K₂Dy₄Cu₄S₉ (space group C2/m) was studied in r2SCAN+rVV10 (remark: 4f levels left out), where its theoretical energy band gap equals 0.98 eV. AgBiOSe (space group P4/nmm) was studied in HSE06, where its theoretical energy band gap equals 1.14 eV. In the lab, it shows a band gap of 0.96 eV (powder, optical characterization). Cu3PS4 (space group Pmn21) was studied in HSE06, where its theoretical minimum vertical gap between the valence and conduction bands equals 2.52 eV, its volumetric mass density equals 4.13 g/cm3 and its E_compound − E_competing phases equals -92 meV atom⁻¹. Within r2SCAN+rVV10, UTaC2 (space group I41/amd) is found to have a ΔHf of -0.49 eV per atom. Fe₂Al₃ (space group I4/mmm) was studied in OFR2, where its average volume per atom equals 12.1 Å3/atom. Within r2SCAN, a (1-10)-oriented Bi₃Cu₄InW₈O₃₂ surface (space group P-1) (remark: may be polar) is found to have a surface formation energy of 0.61 J m-2. Within r2SCAN, a (10-13)-oriented Mg₄Mo₂O₉ surface (space group P-3c1) is found to have a surface formation energy of 1.06 J m-2. Sc₈ZrTi₉B₃₆ (space group R-3m) was studied in r2SCAN, where its volumetric mass density equals 4.22 g/cm3, its E_compound − E_competing phases equals 2 meV atom⁻¹, its cohesive energy per atom equals 6.63 eV per atom and its electronic DOS g(EF) equals 0.22 per eV per atom. Within r2SCANh, AgCd₂AlS₄ (space group I-42m) is found to have a net magnetization of 0.00 μB/atom. Hf3Ge2 (space group P4/mbm) was studied in r2SCAN, where its average volume per atom equals 18.7 Å3/atom. Mg₂InPN₄ (space group Pc) was studied in r2SCAN, where its bulk elastic modulus equals 154 GPa. Within r2SCAN+rVV10, ZnIn₂SnSb₄ (space group I-42m) is found to have an elongation of the Wulff shape of 1.09, a flatness of the equilibrium crystal shape of 1, a dominant facet family's share of the equilibrium crystal shape (ECS) area of 47 %, a Wulff-shape surface energy Σγ_hkl A_hkl/ΣA_hkl of 0.618 J m-2, a formation energy of a 5 nm nanoparticle of 0.024 eV per atom and a Wulff crystal sphericity of 0.95.